DFT-r2SCAN gives rhombohedral BiZnK4As (R3m) ((10-10)-plane biaxial strain: -1%) a theoretical min. direct gap of 0.952 eV.
DFT-HSE06 predicts that a sheet of NiCl2 (+2.4% biaxial strain in its plane) has a net spin moment of 0.7 μ_B/atom.
MACE-MPA-0 (machine-learned potential) predicts that rhombohedral Sn2Mg4SiGeO12 (R3) has an elastic constant C44 of 102.7 GPa, a VRH Poisson's ratio of 0.263, a speed of sound (longitudinal, polycrystalline) of 7.967 km s⁻¹, a vt (polycrystal) of 4.515 km s⁻¹ and a Debye temperature derived from elastic moduli of 685.0 K.
rVV10 gives 2H-WSe2 (remark: without LO-TO splitting) a highest-frequency Γ mode without LO–TO splitting of 289 1/cm. Experiment gives it a highest zone-centre phonon of 310 cm⁻¹ (resonant Raman scattering).
DFT-PBEsol predicts that tetragonal Pb2RbCsI6 (P4/mmm) has an enthalpy of formation of -1.1 eV per atom.
PET-OMAD-S (machine-learned potential) predicts that monoclinic Ga3In5Te8 (C2) has an enthalpy of formation of -0.2 eV per atom.
DFT-PBE gives tetragonal GaIn3As2Sb2 (P-4m2) ((001)-plane biaxial strain: +0.75%) an elastic strain energy of 0.693 meV atom⁻¹ and an avg. in-plane stress (+ = tension) of 0.483 GPa.
DFT (LDA) gives AlBN2 (P3m1) (-3.6% biaxial strain in the (0001) plane, other dimensions held) an elastic strain energy of 45.31 meV atom⁻¹ and an avg. in-plane stress (+ = tension) of -27.24 GPa.
DFT-PBE predicts that Al5InN6 (P2/m) has a theoretical min. direct gap of 3.408 eV.
DFT (LDA) predicts that rhombohedral SnZn2GeO6 (R3) (uniaxial strain ε = +1% along [0001]) has an electron effective mass of 0.22 m₀.
DFT-r2SCAN gives TiRuIrAl (P4mm) (+1.2% biaxial strain in the (110) plane) a mean atomic volume of 14 Å^3/atom.
DFT-PBEsol predicts that cubic Au2Na (Fd-3m) has a ρ of 11.68 g/cm³.
DFT-PBE gives B19 PtTi a density of electronic states g(E) within roughly 0.2 eV on either side of the Fermi level of 1.026 states/eV per atom, a mean Fermi speed of 3.295 10⁵ m/s, a free-carrier plasma energy averaged over all directions of 4.855 eV and an orientationally averaged ρλ figure of merit of 8.514 10⁻¹⁶ Ω m².
HSE06+D3(BJ) predicts that a two-dimensional (2D) nanosheet of GeSnI4 (-1.5% in-plane biaxial strain) has a theoretical Eg of 2.6 eV.
DFT-PBE predicts that monoclinic AuK2F4 (C2/m) (starting from the C2/m structure) (remark: doubtful) has a density of electronic states g(E) within roughly 0.4 eV on either side of the Fermi level of 0.381 states/eV per atom.
DFT-PBE predicts that trigonal CdGe2SiTe5 (P3m1) has a density of electronic states g(E) within roughly 0.2 eV on either side of the Fermi level of 0.594 states/eV per atom.
DFT-PBE gives PdPtTe2 (P-3m1) a lowest zone-center optical phonon frequency (negative if imaginary) of 60.61 1/cm.
DFT-HSE06 predicts that BaSrF4 (P4/mmm) (-1% biaxial strain in the (100) plane) has a theoretical Eg of 8.5 eV.
DFT-PBE predicts that rhombohedral InScO3 (R32) has a polycrystalline shear modulus in the Voigt-Reuss-Hill approximation of 67.11 GPa, a Hill-averaged Young's modulus of 177.1 GPa, an elastic constant C11 of 274.1 GPa, an elastic constant C12 of 139.3 GPa and an elastic constant C13 of 108.2 GPa.
MACE-MPA-0 (machine-learned potential) predicts that Zn2SeS (P63mc) (P3m1 order with 50% unlike pairs) has an E_rel (reference: P3m1 ordering, 25% unlike pairs) of -2.692 meV atom⁻¹.
DFT-PBEsol predicts that triclinic NbNaOH3 (P-1) (P = 6 GPa) has a density of electronic states g(E) within roughly 0.4 eV on either side of the Fermi level of 0.243 states/eV per atom.
MACE-MPA-0 (machine-learned potential) predicts that trigonal Nb2TiN3 (P-3m1) has a compression modulus of 299 GPa.
DFT-r2SCAN predicts that cubic MoCo (Pm-3m) has a mean atomic volume of 13 Å^3/atom.
DFT-r2SCAN gives B2 ZnZr a density of electronic states g(E) within roughly 0.2 eV on either side of the Fermi level of 0.232 states/eV per atom and a mean Fermi speed of 3.509 10⁵ m/s.
RPBE predicts that triclinic Si3GeN4SeO (P1) (ordered P1 structure with 42% unlike-atom pairs) (remark: doubtful: it includes the strain energy of another functional's geometry) has an E_rel (reference: P1 ordering, 46% unlike pairs) of 29.91 meV atom⁻¹.
DFT-PBE gives monoclinic H2InCrO4 (Pm) a harmonic mean of the directional hole effective masses of 2.846 m₀ and a maximum atom-resolved spin moment of 2.842 μB.
DFT-PBEsol gives monoclinic YCeAg2Se4 (C2/m) a net spin moment of 0.1 μ_B/atom.
DFT-PBEsol gives rock-salt PbTe (Fm-3m) an electron effective mass of 0.12 m₀. In the lab, PbTe (Fm-3m) shows an electron mass of 0.22 m_e (300 K).
DFT-PBE gives GeSi3 (R3m) (at 1 GPa) a change in cell volume of -1.185 %.
rev-vdW-DF2 gives 1T-SnSe2 a lattice parameter a of 3.866 angstrom, a unit-cell edge length c of 6.090 angstrom, a ρ of 5.829 g/cm³ and a mean NN distance of 2.746 angstrom. Experiment gives it a = 3.81, c = 6.14 Å (single crystal) and a density of 6.01 g/cm³ (trigonal).
DFT-PBEsol gives rhombohedral Al4NiPt3 (R3) ((0001)-plane biaxial strain: +1%) a lattice parameter a of 6.874 angstrom, a unit-cell edge length c of 8.239 angstrom, a ρ of 11.11 g/cm³, a mean NN distance of 2.512 angstrom, a shortest Ni nearest-neighbour distance of 2.480 angstrom and a longest Ni–neighbour distance in the first coordination sphere of 2.595 angstrom.
DFT-PBE predicts that a two-dimensional (2D) nanosheet of GeI2 (remark: without LO-TO splitting) has a highest-frequency Γ mode without LO–TO splitting of 178 1/cm.